{"formula": "Gd2O3", "sg": "P6/mmm", "xc": "HSE06", "computed VBM–CBM gap [eV]": 2.96, "measured": "Gd2O3 (Ia-3): band gap 5.3 eV (approximate)"}
{"formula": "NbMoN2", "sg": "Pmma", "xc": "PBE", "electronic DOS in a window of about ±0.4 eV centered on the Fermi energy [states/eV per atom]": 0.441, "ΔE relative to the P-3m1 ordered structure (25% unlike pairs) [meV atom⁻¹]": -11.43}
{"formula": "CaF2", "sg": "Fm-3m", "case": "ε_[001] = +3%, uniaxial", "xc": "revPBE+D3(BJ)", "cell volume per atom [A^3/atom]": 14.3, "measured": "unstrained CaF2 (Fm-3m): volume 13.50 Å³/atom (100 K, diffraction)"}
{"formula": "2H-ZnS", "case": "+1% (10-10) biaxial strain", "xc": "HSE06@PBE", "computed minimum direct band gap [eV]": 3.084, "measured": "unstrained ZnS (2H, P63mc): band gap 3.91 eV (2 K, gap at Gamma)"}
{"formula": "SnGe", "sg": "I-4m2", "xc": "PBE", "remark": "doubtful: it includes the strain energy of another functional's geometry", "E_f [eV per atom]": 0.18}
{"formula": "SnTe", "case": "2D form", "xc": "PET-MAD-S 1.6 (machine-learned potential)", "average in-plane Young's modulus Y_2D [N/m]": 21.46}
{"formula": "BaSrZr2Se6", "sg": "P-6m2", "xc": "PBE", "theoretical density [g/cc]": 5.156, "mean NN distance [angstrom]": 2.867, "lattice constant a [angstrom]": 7.155, "cell length c [angstrom]": 6.401, "average nearest-neighbor distance at the 2-coordinate Se site [angstrom]": 2.690}
{"formula": "TaNbSb2O10", "sg": "Pm", "xc": "HSEsol", "computed minimum direct band gap [eV]": 3.717}
{"formula": "WMoRu6", "sg": "P-6m2", "case": "-1% uniaxial strain along [0001]", "xc": "PET-OMAD-S (machine-learned potential)", "strain energy [meV atom⁻¹]": 2.054, "uniaxial stress σ (positive in tension) [GPa]": -4.782}
{"formula": "WMoO6", "sg": "I4/mmm", "case": "P = 7.5 GPa", "xc": "PBEsol", "cell volume per atom [A^3/atom]": 13.3}
{"formula": "WSi2", "sg": "P6/mmm", "xc": "PBE", "cell volume per atom [A^3/atom]": 14.1, "measured": "WSi2 (I4/mmm): volume 13.48 Å³/atom (diffraction)"}
{"formula": "Hf4Al2CN", "sg": "P-3m1", "case": "-2.4% biaxial strain in the (0001) plane", "xc": "PBE", "ε_⊥ (normal to the (0001) plane) [%]": 1.811}
{"formula": "HfCoNiSi2", "sg": "Cmme", "xc": "PBEsol", "electronic DOS in a window of about ±0.2 eV centered on the Fermi energy [states/eV per atom]": 0.572}
{"formula": "B2O3", "sg": "R-3c", "case": "+3% biaxial strain in the (0001) plane, other dimensions held", "xc": "PBE0@PBE", "computed minimum direct band gap [eV]": 7.282}
{"formula": "LiAgH2O2", "sg": "Pma2", "xc": "r2SCAN+D3(BJ)", "electron effective mass [m₀]": 1.45}
{"formula": "Co3Ni2Si10", "sg": "C2/m", "xc": "MACE-MPA-0 (machine-learned potential)", "E_f [eV per atom]": -0.46}
{"formula": "Rh6PtNi", "sg": "P-6m2", "xc": "MACE-MPA-0 (machine-learned potential)", "cell volume per atom [A^3/atom]": 14.0}
{"formula": "Ti2CoCu", "sg": "P4/mmm", "xc": "PBEsol", "E_f [eV per atom]": -0.21}
{"formula": "NaZnCO3F", "sg": "P-6m2", "case": "at 2 GPa", "xc": "PBE", "electron effective mass [m₀]": 0.43}
{"formula": "AgBr", "sg": "Fm-3m", "case": "in the AgCl lattice", "xc": "PBE+D3", "remark": "without LO-TO splitting", "ω_max(Γ) [cm-1]": 117, "measured": "unstrained AgBr (rock-salt, Fm-3m): zone-centre TO phonon 79.6 cm⁻¹"}
{"formula": "TiWO4", "sg": "I-4m2", "case": "-0.75% (001) biaxial strain", "xc": "PET-MAD-S 1.6 (machine-learned potential)", "strain energy [meV atom⁻¹]": 2.506, "mean biaxial stress (tension positive) [GPa]": -4.893}
{"formula": "Sr2YInSe5", "sg": "Cmc2_1", "xc": "PBEsol", "E_f [eV per atom]": -1.61}
{"formula": "SrAl2ZrO6", "sg": "P4/mmm", "xc": "r2SCAN+D3(BJ)", "electron effective mass [m₀]": 0.64}
{"formula": "WMoS4", "case": "2D form, under an in-plane biaxial strain of +1.5%", "xc": "PBE", "computed VBM–CBM gap [eV]": 1.35}